First-principles data

At the GGA-PBEsol level, MoSiC2 [P63mc] (biaxially strained by +2% in the (0001) plane) shows a strain energy per atom of 12.81 meV per atom and an average in-plane stress (tensile positive) of 8.724 GPa.
According to GGA-PBEsol, Ta3Nb4N7 [C2/m] (at a pressure of 6 GPa) has a cell length a of 13.32 Å, a unit-cell parameter b of 3.075 Å, a c-axis lattice parameter of 7.629 Å, a crystal density of 11.62 g/cm^3, a mean NN distance of 2.153 Å and a minimum first-shell distance around Ta of 2.140 Å.
According to GGA-PBEsol, alpha-tin [Fd-3m] (biaxially strained by -0.75% in the (001) plane) (remark: without LO-TO splitting) has a highest Γ-point phonon frequency of 184 cm⁻¹. In experiments on Sn (alpha (diamond cubic), Fd-3m), the highest zone-centre phonon is 196.7 cm⁻¹ (film, 300 K, Raman mapping).
According to GGA-PBEsol, Al3C2Si [P63/mmc] (on the lattice of Ti3C2Si) has a computed bandgap of 0.0 eV.
According to PBE+D2, GaAl4As5 [Imm2] has a computed Eg^dir of 1.494 eV.
At the PBE+D3(BJ) level, NbSeTe [P63mc] shows a single-crystal elastic constant C33 of 75.35 GPa, a single-crystal elastic constant C44 of 9.02 GPa and a Poisson's ratio (Hill) of 0.285.
According to MS2, a sheet of Zr2Se3S has a reciprocal of the direction-averaged inverse hole effective mass of 0.213 m_0.
According to LDA, SbGa3Al2N6 [P3m1] (remark: doubtful: it includes the strain energy of another functional's geometry) has a ΔEf of -0.8 eV/atom.
At the r²SCAN level, PbZnTe2 [R-3m] (lattice parameters set to CdZnTe2 values) shows a DOS within ~0.2 eV of EF of 0.143 states/eV per atom.
At the GGA-PBE level, GeSi9 [R3m] shows a computed bandgap of 0.6 eV.
According to MACE-MPA-0+D3(BJ) (machine-learned potential), AgCu7O4 [P2/m] has a ΔEf of -0.4 eV/atom.
At the GGA-PBE level, HgZn2Sn3P6 [P-4m2] (-3% biaxial strain in the (001) plane) shows a strain energy per atom of 13.59 meV per atom and an average in-plane stress (tensile positive) of -3.093 GPa.
According to r²SCAN, a 2D sheet of antimony triiodide (biaxial in-plane strain ε = +0.8%) has a mean NN distance of 3.044 Å, a separation of the outermost nuclei along the surface normal of 3.535 Å, a minimum first-shell distance around Sb of 3.044 Å and a maximum first-shell Sb–neighbour separation r_max of 3.044 Å.
According to GGA-PBEsol, lead iron tantalate [P4/mmm] (remark: not the ground state) has a magnetic moment of 0.4 μ_B/atom.
According to GGA-PBEsol, Ti2C [R-3m] (-1% biaxial strain in the (10-10) plane) has a DOS within ~0.2 eV of EF of 0.589 states/eV per atom, a mean carrier speed at the Fermi energy of 3.018 10⁵ m/s, a strain energy per atom of 3.196 meV per atom and an average in-plane stress (tensile positive) of -3.080 GPa.
According to GGA-PBE, GeFe2O4 [Fd-3m] has a magnetic moment of 1.1 μ_B/atom.